Calculated properties

Calculations on cubic boron arsenide ((001) biaxial strain, ε = +1%) with DFT (PBE) yield a hole effective mass (harmonic mean over directions) of 0.224 m₀, an elastic strain energy of 2.279 meV/atom and a ⟨σ_∥⟩ (tension positive) of 2.903 GPa.

Calculations on ordered Ga₀.₂₅Al₀.₇₅As (P3m1, trigonal) with HSE06@PBE yield a theoretical electronic band gap of 1.86 eV. Measurements on Ga0.25Al0.75As (alloy, F-43m) find a band gap of 2.0 eV (300 K, indirect, Schottky barrier photoresponse).

Calculations on H-phase AlTi₂N ((0001) biaxial strain, ε = +1.2%) with DFT (PBEsol) yield a theoretical electronic band gap of 0.00 eV. In the lab, unstrained AlTi2N (MAX phase, P63/mmc) shows a band gap of 0 eV (a metal, no gap).

With MS2, we obtain for antifluorite Rb2Se (Fm-3m) (-0.75% biaxial strain in the (001) plane) an elastic strain energy of 0.713 meV/atom and a ⟨σ_∥⟩ (tension positive) of -0.221 GPa.

Calculations on zinc-blende CdTe (F-43m) (-2% uniaxial strain along [111]) with PET-OMat-S+D3(BJ) (machine-learned potential) yield a cell volume per atom of 34.5 Å³/atom. Experiment gives unstrained CdTe (F-43m) a volume of 34.01 Å³/atom (diffraction).

With DFT (PBE), we obtain for rock-salt ScN (Fm-3m) a density of electronic states g(E) within roughly 0.2 eV on either side of the Fermi level of 0.020 states/eV per atom.

With GW (G0W0@PBE), we obtain for wurtzite boron phosphide (P6₃mc, hexagonal) a theoretical lowest direct band-gap energy E_dir of 3.597 eV. In the lab, BP (F-43m) shows a smallest direct gap of 4.25 eV (film, photo- and electroreflectance).

With r2SCAN meta-GGA, we obtain for Pt₂ZrSi₂ (I4/mmm, tetragonal) a theoretical electronic band gap of 0.00 eV.

With DFT (PBEsol), we obtain for B1 titanium monocarbide a K_0 of 266 GPa. Measurements on it find a bulk modulus of 240 GPa.

With r2SCAN meta-GGA, we obtain for zinc-blende ZnSe (F-43m) (-2% biaxial strain in the (001) plane) a cell volume per atom of 22.4 Å³/atom. Experimentally, unstrained ZnSe (F-43m) has a volume of 22.76 Å³/atom (diffraction).

Calculations on AlSc₂N₃ (I4/mmm, tetragonal) with DFT (PBEsol) yield an elastic tensor component C33 of 408.9 GPa, an elastic tensor component C44 of 182.9 GPa, a Poisson's ratio (Hill) of 0.195, an aggregate compressional wave velocity V_P of 10.18 km s⁻¹, a speed of sound (shear waves, polycrystal) of 6.265 km s⁻¹ and a Debye temperature from elastic wave velocities of 944.5 K.

With r2SCAN meta-GGA, we obtain for BaHgO2 (R-3m) (-0.5% biaxial strain in the (0001) plane) an out-of-plane strain ε_⊥ for the (0001) orientation of 0.324 %.

With DFT (PBEsol), we obtain for tetragonal diplatinum silicide (pressure: 7.5 GPa) a Debye temperature from elastic wave velocities of 299.6 K.

With r2SCAN meta-GGA, we obtain for D022 Ga₃Ta (lattice parameters set to TaAl₃ values) (remark: doubtful) an avg. Fermi velocity v_F of 3.795 10⁵ m/s, a direction-averaged Drude plasma frequency of 2.339 eV, an unscreened plasma energy in the basal plane of 2.391 eV and a (ρλ)_ab of 52.26 10⁻¹⁶ Ω m².

Calculations on SnKSb (P6₃mc, hexagonal) with DFT (PBEsol) (remark: without LO-TO splitting) yield a maximum zone-center phonon frequency (no LO-TO splitting) of 176 cm-1.

With DFT (PBEsol), we obtain for antifluorite magnesium silicide an aggregate compressional wave velocity V_P of 7.676 km s⁻¹, a speed of sound (shear waves, polycrystal) of 4.822 km s⁻¹ and a Debye temperature from elastic wave velocities of 572.5 K. When it is measured, the Debye temperature is 450 K (300 K).